First-principles data

| Crystal | Theory | C33 [GPa] | C44 [GPa] | C66 [GPa] | experimental value |
|---|---|---|---|---|---|
| pyrochlore Y2Ti2O7 | HSE06 | 371 | 107 | 107 | C44 = 97.2 GPa (at room temperature, by resonant ultrasound spectroscopy, on a single crystal) |